Calculated properties

MnGa(BO3)2 (P-1) / r2SCAN+U / total magnetic moment per atom 0.00 μB/atom
PrZnSbO (P4/nmm) / r2SCAN+rVV10 / formation enthalpy -1.85 eV/atom
Li2Cd2O3 (R-3m), temperature: 300 / r2SCAN / r2SCAN Boltzmann-transport lattice thermal conductivity κl along the best-conducting direction at 300 K 5.81 W/m·K / isotopically pure average lattice thermal conductivity at 300 K (r2SCAN, BTE) 5.35 W/m·K / four-phonon scattering rate of heat-carrying phonons normalized to their total rate at 300 K (Boltzmann equation, r2SCAN functional) 6.8 % / κ-weighted median phonon MFP (r2SCAN, BTE, 300 K) 28.5 nm / phononic thermal conductivity κph parallel to the crystallographic a axis at 300 K from the BTE at the r2SCAN level 5.81 W/m·K / b-axis lattice thermal conductivity at 300 K from the Boltzmann transport equation with r2SCAN 5.81 W/m·K
ScAsO3 (R3m) / G0W0 with the Bethe-Salpeter equation (from r2SCAN) / lowest direct exciton energy (G0W0+BSE) 5.97 eV / calculated binding energy of the exciton associated with the optical gap 0.76 eV
rhodochrosite (manganese carbonate) (R-3c) / Boltzmann equation in r2SCAN+U (remark: without scattering by spins) / κL,max/κL,min at 300 K from the r²SCAN+U phonon BTE 1.03 / lattice thermal conductivity along the least conductive direction at 300 K (BTE, r2SCAN+U) 6.57 W/m·K / average lattice thermal conductivity at 300 K (r2SCAN+U) 6.68 W/m·K; vs experiment: thermal conductivity 3.85 W/(m K) (polycrystal, 97% dense, 304 K, measured on a machined disk)
CuMnO2 (C2/m) / r2SCAN (remark: without scattering by spins) / phononic thermal conductivity κph parallel to the crystallographic a axis at 300 K from the BTE at the r2SCAN level 9.58 W/m·K / b-axis lattice thermal conductivity at 300 K from the Boltzmann transport equation with r2SCAN 25.12 W/m·K / c-axis lattice thermal conductivity at 300 K from the Boltzmann transport equation with r2SCAN 29.43 W/m·K / isotopically pure average lattice thermal conductivity at 300 K (r2SCAN, BTE) 21.80 W/m·K / r2SCAN Boltzmann-transport lattice thermal conductivity κl along the best-conducting direction at 300 K 30.26 W/m·K
Sc2GeTe4 (C2/m) / HSE06 / lattice thermal conductivity along the most conductive direction at 300 K from the Boltzmann transport equation with HSE06 1.04 W/m·K
Cd2MoO4(SeO3) (P2_1) / r2SCAN / volume 15.9 A^3/atom